| Formula | Symmetry | Functional | Atomic volume [Å3/atom] | experiment |
|---|---|---|---|---|
| La3In2Ge4 | C2/m, monoclinic | PBEsol | 24.4 | - |
| NbCu3 | I4/mmm, tetragonal | SOGGA | 12.8 | - |
| Nb3Zn2 | I4/mmm, tetragonal | r2SCAN+SOC | 16.8 | - |
| CO2 | P42/mnm, tetragonal | PBEsol+D3(BJ) | 13.9 | CO2 (Pa-3): volume = 14.82 Å³/atom (150 K, diffraction) |